Calculated properties

Compound; Space group; System; Method; Remark; Computed bandgap energy [eV]; lab value
Ba6NiAu; P-31c; -; r²SCAN; -; 0.00; -
CrNi7; P4/mmm; -; r²SCAN; -; 0.00; -
Ba2CaCu2Tl2O8; I4/mmm; +2.4% uniaxial strain along [100], other dimensions held; WC; -; 0.00; -
Ag2SiSe3; Cc; at 6 GPa; DD-PBE0; -; 1.78; -
Sn2Ge5Se3Te4; Cm; +3% biaxial strain in the (100) plane; GW (G0W0@r²SCAN); -; 0.26; -
In2Ga2B4AsP7; P1; P1 order with 32% unlike pairs; PBEsol0; doubtful: a label or description may not fit the structure that was computed; 1.67; -
SrCuO2; P4/mmm; on the lattice of SrAgO2; PBEsol+DMFT; -; 0.00; unstrained SrCuO2 (phase not stated): optical gap 1.8 eV
K3In2Br5; I4/mmm; -3.6% biaxial strain in the (100) plane; GW (G0W0@r²SCAN); -; 2.65; -
As3Se3O2; I4/mmm; -; r²SCAN+D3(BJ); -; 0.00; -
NaZn2AlSe4; Aem2; -; HSE; -; 2.21; -
NbRu2Zn; Fm-3m; -; GGA-PBEsol; -; 0.00; -
Cu4Al2InBS8; C2; -1% biaxial strain in the (001) plane; DD-r²SCANH; -; 2.72; -
NbCoPb; P-62m; -; OFR2; -; 0.00; -
Ti2InAl; P4/mmm; +1.6% biaxial strain in the (100) plane, other dimensions held; r²SCAN+SOC; -; 0.00; -
C6H4F8N2O6; P-1; -; evGW@r²SCAN; -; 10.39; -
MgC2; P42/mnm; -0.75% biaxial strain in the (110) plane; vdW-DF-C09; -; 2.45; -
C6Cl4F8N2O6; P-1; -; PBE0-1/3+SOC; -; 6.95; -
CsHgGaF6; P312; -; MGGAC; -; 4.33; -
Co4ZnGa3; P4/mmm; -; HSE; -; 0.00; -
TaW2Re4; I4mm; -; SCAN+rVV10; -; 0.00; -
RuCo2PdNi4; Pmmm; -; GGA-PBEsol; -; 0.00; -
Pb6Cd4Se4TeS5; Pm; -1.5% uniaxial strain along [100]; HSE; -; 0.82; -
ZrSe3; Cmcm; -3% biaxial strain in the (010) plane, other dimensions held; MGGAC; -; 0.35; unstrained ZrSe3 (P21/m): band gap 1.1 eV (single crystal, 295 K, optical absorption)
HfAgZn2; Fm-3m; on the lattice of LaAgZn2; v2-sregTM; -; 0.00; -
Ti2Pd3Au4; C2/m; on the lattice of Hf2Pd3Au4; HSE; -; 0.00; -
C6H6AlIO2; P-1; at 2 GPa; r²SCANh; -; 3.74; -
Zr2N2Te; Immm; +2% biaxial strain in the (001) plane; r²SCANh; -; 1.04; -
SiGe4; R-3m; -; HLE17; -; 0.18; Ge0.8Si0.2 (alloy, Fd-3m): band gap 0.86 eV (single crystal)
Ba2CoPtN; P4/mmm; at 2 GPa; PBEsol+DMFT; -; 0.00; -
Mg3P2; C2/m; -0.8% biaxial strain in the (001) plane; DD-PBE0; -; 1.96; unstrained Mg3P2 (Ia-3): band gap 1.6 eV (approximate value)
Ba5Ga5Sn; P-6m2; +2.4% biaxial strain in the (0001) plane; HSE; -; 0.00; -
Y2SnTe4; P1; Cm order; HSE; -; 1.12; -